Simulation summary

HgSc2SeTe3 in P1, no. 1 by GGA-PBEsol (remark: without LO-TO splitting) => highest-frequency Γ mode without LO–TO splitting 274 cm⁻¹
CdI2-type HfS2, at a pressure of 4 GPa by HSE06+D3 (remark: without LO-TO splitting) => highest-frequency Γ mode without LO–TO splitting 358 cm⁻¹ [observed: HfS2 (P-3m1) at ambient pressure: highest zone-centre phonon = 336 cm⁻¹ (single crystal, Raman scattering)]
Cd2Zn2Se3Te in C2 by r2SCAN meta-GGA (remark: without LO-TO splitting) => highest-frequency Γ mode without LO–TO splitting 207 cm⁻¹
BaFeCoP2 in I-4m2, no. 119 by HSE06 hybrid DFT (remark: without LO-TO splitting) => highest-frequency Γ mode without LO–TO splitting 421 cm⁻¹
BaSr4Ca in P4/mmm, no. 123 by r2SCAN meta-GGA (remark: without LO-TO splitting) => highest-frequency Γ mode without LO–TO splitting 130 cm⁻¹
TaMnTe4 in P2/m by rVV10 (remark: without LO-TO splitting) => highest-frequency Γ mode without LO–TO splitting 205 cm⁻¹
Na2CuBi in Cmcm by HSE06 hybrid DFT (remark: without LO-TO splitting) => highest-frequency Γ mode without LO–TO splitting 216 cm⁻¹
Ga in Cmcm, no. 63 by HSE06 hybrid DFT (remark: without LO-TO splitting) => highest-frequency Γ mode without LO–TO splitting 190 cm⁻¹ [observed: Ga (Cmce): highest zone-centre phonon = 246 cm⁻¹ (Raman scattering)]
MgY2ScN in P4/mmm, no. 123 by DFT-LDA (remark: without LO-TO splitting) => highest-frequency Γ mode without LO–TO splitting 447 cm⁻¹
Ge2SiN4 in Fd-3m, no. 227, (111) plane strained biaxially by +1% by r2SCAN meta-GGA (remark: without LO-TO splitting) => highest-frequency Γ mode without LO–TO splitting 860 cm⁻¹
Sc2HfCu in P4/mmm, no. 123, -0.5% axial strain in the [001] direction by MACE-MPA-0 (machine-learned potential) (remark: without LO-TO splitting) => highest-frequency Γ mode without LO–TO splitting 174 cm⁻¹
CdAg2ZrS4 in I-4, no. 82 by GGA-PBEsol (remark: without LO-TO splitting) => highest-frequency Γ mode without LO–TO splitting 359 cm⁻¹